Computed values

LaAl2C2 in P-3m1 by PET-MAD-S 1.6 (machine-learned potential) → atomic volume 14.3 Å3/atom
C40 Ge₂Ta by OFR2 → atomic volume 15.9 Å3/atom [expt.: volume = 15.79 Å³/atom (diffraction)]
orthorhombic MgS₂ in Pnnm, orthorhombic by HISS+SOC → atomic volume 19.2 Å3/atom
tetragonal AsGeTi in I4mm, tetragonal by PET-OMat-S (machine-learned potential) → atomic volume 16.5 Å3/atom
tetragonal MgSe in P4₂/mnm, tetragonal by optB88-vdW → atomic volume 27.6 Å3/atom
tetragonal AgLa₂Y in P4/mmm, tetragonal by PET-OMAD-S (machine-learned potential) → atomic volume 29.1 Å3/atom
monoclinic CdI₆Mg₂ in C2/m, monoclinic by HSE06+D3 → atomic volume 36.1 Å3/atom
monoclinic FScSe in C2/m, monoclinic by rVV10 → atomic volume 18.4 Å3/atom